Computed values

| crystal | symmetry | case | experimental value | theory | result |
|---|---|---|---|---|---|
| LaBiZnO4 | P21/c | - | - | r²SCAN+rVV10 | atomic volume 15.2 Å^3/atom |
| Sr2Nb2O5 | Cmcm | - | - | r2SCAN meta-GGA | formation energy with respect to competing phases 37 meV per atom; cohesive energy 6.29 eV/atom |
| LuFeAl₂ intermetallic | Cmcm | - | - | r2SCAN meta-GGA | incompressibility 95 GPa |
| Li1 N2 Sb1 | I4̄2d | - | - | r2SCAN meta-GGA | E_form -0.05 eV/atom |
| TiWN₂ (titanium tungsten nitride) | Pc | - | - | r2SCAN meta-GGA | total magnetic moment per atom 0.00 μ_B/atom |
| Ni3Sc2O6 | C2/m | - | - | r²SCAN+U | largest site-resolved magnetic moment 1.68 Bohr magnetons; saturation magnetisation μ_0M_s 0.00 T; energy of the lowest non-ferromagnetic order relative to the ferromagnetic state -1.9 meV per magnetic atom |
| Ca₃NbO₅ (calcium niobium oxide) | P1̄ | - | - | r2SCAN meta-GGA | total magnetic moment per atom 0.00 μ_B/atom |
| alpha-trititanium pentoxide | - | - | volume = 10.77 Å³/atom (diffraction) | r2SCAN meta-GGA | atomic volume 11.5 Å^3/atom |
| Ag2 B1 Ga1 O4 | P4₂/mcm | - | - | r2SCAN meta-GGA | E_form -1.43 eV/atom |
| LiCoN | Pnma | double counting: following, bands: pbesol, kelvin: 600 | - | PBEsol+DMFT at 600 K, paramagnetic | calculated paramagnetic-phase band gap from dynamical mean-field theory 0.0 eV; DMFT mass renormalization 1.45; electronic specific heat coefficient γ per formula unit from dynamical mean-field theory 6.4 mJ/(mol K²); maximum single-axis long-lived local moment of the paramagnetic phase from DMFT 0.28 Bohr magnetons; maximum instantaneous local moment along a single axis (DMFT) 1.60 Bohr magnetons |
| AuIrO₂ (gold iridium oxide) | R3̄m | - | - | r2SCAN meta-GGA | calculated density 13.27 g/cm³; formation energy with respect to competing phases 285 meV per atom; cohesive energy 4.48 eV/atom |
| B1 Fe1 Se3 | Pmn2₁ | - | - | r²SCAN+rVV10 | atomic volume 18.8 Å^3/atom |